fluorite-type PtSn₂; PBEsol; V/N: 22.4 A^3/atom; vs experimental value: volume 22.19 Å³/atom (diffraction)
cubic antiperovskite Ca₃PbO, at 1 GPa; rSCAN; V/N: 22.4 A^3/atom; vs experimental value: Ca3PbO (Pm-3m) at ambient pressure: volume 22.77 Å³/atom (diffraction)
BaFeCu₉As₄ in C2/m; PBE; V/N: 15.8 A^3/atom
CdP₄ in P2₁/c; SevenNet-l3i5 (machine-learned potential); V/N: 21.0 A^3/atom; vs experimental value: volume 20.67 Å³/atom (diffraction)
Mo₂GeSi₃ in Amm2, -0.8% uniaxial strain along [100]; PBEsol; V/N: 13.6 A^3/atom
In₄ClI₃ in P3m1; PBE+D3(BJ); V/N: 36.9 A^3/atom
RuIr in P6̄m2, -3.6% biaxial strain in the (0001) plane; CHGNet 0.3.0 (machine-learned potential); V/N: 13.9 A^3/atom
Cs-I, -2.4% uniaxial strain along [001]; vdW-DF2; V/N: 85.5 A^3/atom; vs experimental value: unstrained Cs (Im-3m): volume 110.45 Å³/atom (5 K, diffraction)